1. MgO (Fm3̄m, #225): LDA longitudinal velocity of sound 9.77 km/s, shear wave velocity 6.06 km/s, Debye temperature 955 K [experiment: longitudinal speed of sound 9.7 km/s (periclase, 298 K, VRH aggregate from single-crystal moduli), transverse speed of sound 6.041 km/s, Debye temperature 950 K (calorimetric, from low-temperature heat capacity)]
2. Hg₃Tl₂Se₄ (C2/c, #15): HSE06 heat of formation -0.36 eV per atom
3. rutile-type RuO₂: HSE06+D3 highest Γ-point phonon frequency including LO-TO splitting 810 cm^-1
4. marcasite-type OsP₂: vdW-DF-cx heat of formation -0.56 eV per atom [experiment: formation enthalpy -31.5 kcal/mol (298 K)]
5. wolframite-type WMgO₄ (P2/c, #13): BEEF-vdW (remark: without LO-TO splitting) highest optical phonon frequency at Γ 884 cm^-1 [experiment: highest zone-centre phonon 916.8 cm⁻¹ (wolframite, highest Raman-active mode (Ag); infrared modes not listed, Raman spectroscopy)]
6. Pr3Ga3Ge2O10S3 (P-62c): r²SCAN+rVV10 heat of formation -2.39 eV per atom
7. cubic LiI: BEEF-vdW C33 32.9 GPa, C44 15.3 GPa, C66 15.3 GPa [experiment: C44 13.5 GPa (single crystal, 298 K)]
8. cubic SiP₂O₇ (Pa3̄, #205): revPBE heat of formation -2.07 eV per atom
9. olivine-type Al₂BeO₄: r2SCAN bulk modulus B 236 GPa [experiment: bulk modulus 242 GPa (high-pressure X-ray diffraction)]
10. hcp Sc: PBEsol μ_spin(Sc) 0.00 Bohr magnetons
11. Pb7Bi4Se13 (C2/m): rVV10 computed lowest direct bandgap 0.50 eV [experiment: band gap 0.29 eV (monoclinic)]
12. WCl₄ (C2/m, #12): HSE06 μ_spin(W) 0.00 Bohr magnetons
13. BiPS4 (Ibca): vdW-DF2 heat of formation -0.32 eV per atom
14. Fe₄CaSb₁₂ skutterudite: PBE0 heat of formation -0.05 eV per atom
15. V5Ge3 (I4/mcm): PBE+D3 magnetic moment per atom 0.00 μB per atom
16. bcc Cr: r²SCAN+rVV10 bulk modulus B 113 GPa [experiment: bulk modulus 160 GPa (298 K)]